First-principles data

SSeSn (space group C2), neutral antisite selenium on the sulfur sublattice (Se_S), supercell size: 36 atoms by PBE0 => calculated widest DOS gap near the Fermi level EF 3.061 eV, calculated ε(lowest unoccupied) − ε(highest occupied) 3.061 eV [experimental value: SSeSn (alloy, P-3m1): band gap 1.59 eV (nanostructure, diffuse reflectance)]
Co10IrNi3 (space group P3m1), manganese-for-nickel substitution (Mn_Ni) (site 2 of 3), dopant: Mn, 16.7% by r²SCAN => density of states N(E) averaged over approximately EF ± 0.4 eV 0.801 states/eV per atom, spin polarization near EF -57.83 %, net magnetic moment of the simulation cell (spin only) 43.52 μ_B, largest atomic spin magnetic moment 3.199 μ_B
MoV3(110) slab (space group Cmcm), 14.6 Å thick by rev-vdW-DF2 (remark: doubtful: it includes the strain energy of another functional's geometry) => specific surface energy 3.02 J/m^2
CsLiCd3O4 (space group Cm) by GGA-PBEsol => compression modulus 74 GPa
SZn (space group P3m1), iridium-for-zinc substitution (Ir_Zn) (site 5 of 8), sublattice concentration 1/24 by r²SCAN => net magnetic moment of the simulation cell (spin only) 3 μ_B
GeSi(001) slab (space group Pmma), d_slab = 16.6 Å, hydrogen termination by r²SCAN => EA 3.69 eV
BiInS3(001) slab (space group Pnma), 6.5 Å thick by r²SCAN => ionisation energy 6.19 eV
TaIr8Al27 (space group Cm), close pair by r2SCAN+SOC => density of states N(E) averaged over approximately EF ± 0.4 eV 0.151 states/eV per atom
MnPd2Te4 (space group I4_1/amd), antimony-for-tellurium substitution (Sb_Te), sublattice concentration 1/16 by r²SCAN (remark: doubtful) => ΔE_sub 0.25 eV
Sn6Ge5Si (space group P3m1), neutral Ge vacancy (site 1 of 5), 36-atom cell, from the pure elements by r²SCAN => formation energy 0.63 eV
C2Mg (space group P4_2/mnm), zirconium-for-magnesium substitution (Zr_Mg), sublattice concentration 1/16 by GW (G0W0 from r2SCAN) => calculated widest DOS gap near the Fermi level EF 2.624 eV, calculated ε(lowest unoccupied) − ε(highest occupied) 1.034 eV
MoSe4Ta2Te2 (space group P3m1), chlorine-for-tellurium substitution (Cl_Te) (site 2 of 2), sublattice concentration 1/8 by HSE (remark: doubtful: it includes the strain energy of another functional's geometry) => ΔE_sub -0.36 eV